DFT results

Experimentally, CuGaSe2 (I-42d) at ambient pressure has a volume of 21.76 Å³/atom (293 K, diffraction). With WC, we obtain for chalcopyrite CuGaSe₂ (under 2 GPa pressure) a mean atomic volume of 21.2 Å^3/atom.
Calculations on Pt7NiGe2Si6 (Pm) (+1.6% uniaxial strain along [100], other dimensions held) with LDA (remark: doubtful) yield a strain energy of 3.442 meV per atom.
With PBEsol, we obtain for Co₃Pt₂Cu₃Al₈ (Pmm2) a net magnetic moment μ of 0.07 Bohr magnetons per atom.
As measured, TiN (Fm-3m) has a volume of 9.49 Å³/atom (diffraction). Calculations on rock-salt TiN (Fm-3m) with PBE yield a mean atomic volume of 9.6 Å^3/atom.
Calculations on MgCd₃Zn₄O₈ (Pm) (+2.25% axial strain along [001] at fixed cross-section) with PBEsol yield a theoretical min. direct gap of 0.255 eV.
With WC, we obtain for a 2D form of CoO₂ (uniaxial strain εyy = +3.2%, y in-plane and ⊥ shortest lattice vector) a net magnetic moment μ of 0.33 Bohr magnetons per atom.
When YTaO4 (M' monoclinic, P2/c) is measured, a = 5.295, b = 5.46, c = 5.108 Å (300 K, P2/a setting, powder XRD, on the paper's own axes) and the density is 7.55 g/cm³ (lightly doped phosphor). Calculations on M'-YTaO4 (P2/c) (-1% uniaxial strain along [001]) with PBEsol yield a lattice constant a of 5.116 Å, a lattice parameter b of 5.442 Å, a cell length c of 5.234 Å, a crystallographic density Dx of 7.658 g/cm³, a mean NN distance of 1.975 Å and a minimum distance from Y to its nearest neighbors of 2.265 Å.
Calculations on HfZrS₂Se₂ (P3̄m1) ([11̄00] axis strained uniaxially by +3%) with MACE-MPA-0+D3(BJ) (machine-learned potential) yield a mean atomic volume of 24.0 Å^3/atom.
With PBEsol, we obtain for Ti₂Nb₂CN₃ (Pmmm) (remark: doubtful: the k-mesh, or the interpolation on it, may be too coarse) an electronic density of states near the Fermi level (within about 0.2 eV) of 0.397 states/eV per atom.
With PBE, we obtain for Rh₄NiGa₂Sb (Pbam) a net magnetic moment μ of 0.00 Bohr magnetons per atom.
With PBE, we obtain for Cu3Bi (Fm-3m) (remark: without LO-TO splitting) a highest phonon wavenumber at q = 0 (without LO–TO splitting) of 121 cm-1.
With PBE+U, we obtain for GdCdO₂Br (P2₁/m) a mean atomic volume of 22.6 Å^3/atom.
With r²SCAN, we obtain for cubic AlLaO₃ ([110] axis strained uniaxially by +2%) a strain energy of 4.744 meV per atom and a uniaxial tensile stress (negative in compression) of 6.903 GPa.
With PBE+D4, we obtain for In₄P₂AsSb (P4̄m2) (under 2 GPa pressure) a mean atomic volume of 27.8 Å^3/atom.
Calculations on NaHS (P2₁/m) (+3.6% [001]/[010] shear strain) with r²SCAN+rVV10 yield a theoretical energy band gap of 3.91 eV.
With PET-OMat-S (machine-learned potential), we obtain for In₂NAs (I4̄2d) a mean atomic volume of 21.8 Å^3/atom.
Calculations on Pb2Si2CGe3 (Cmm2) (on the lattice of Sn2Si2CGe3) with r²SCAN yield an electronic density of states near the Fermi level (within about 0.4 eV) of 0.049 states/eV per atom.
With PBE, we obtain for ordered Ta₁.₅Nb₁.₅Al₂ (Amm2) (constrained to the Ta₃Nb₃Ga₄ lattice) an electronic density of states near the Fermi level (within about 0.2 eV) of 0.362 states/eV per atom.
With GFN1-xTB (tight binding), we obtain for Co3NiGeSi3 (R3) (remark: without LO-TO splitting) a highest phonon wavenumber at q = 0 (without LO–TO splitting) of 392 cm-1.
With PBE, we obtain for a 2D form of BiNbS₂Se₂ an E_vac − E_CBM of 5.28 eV.
Calculations on ZnSiO₃ (Imm2) with rigid-ion Morse (force field) yield a lowest ω_opt(Γ) (< 0 if imaginary) of -25.81 cm-1.
Calculations on CoNi₄Si₁₀ (R3̄m) with MACE-MPA-0 (machine-learned potential) yield a lowest ω_opt(Γ) (< 0 if imaginary) of 58.29 cm-1.
With PET-OMAD-S+D3(BJ) (machine-learned potential), we obtain for ordered In₀.₅Ga₀.₅Se (P3̄m1) (+1.2% equibiaxial strain in (0001)) (remark: without LO-TO splitting) a highest phonon wavenumber at q = 0 (without LO–TO splitting) of 264 cm-1.
With EAM (force field), we obtain for CoPtNi (Imm2) (-2% equibiaxial strain in (001)) a strain energy of 8.207 meV per atom and a mean in-plane stress (negative in compression) of -5.476 GPa.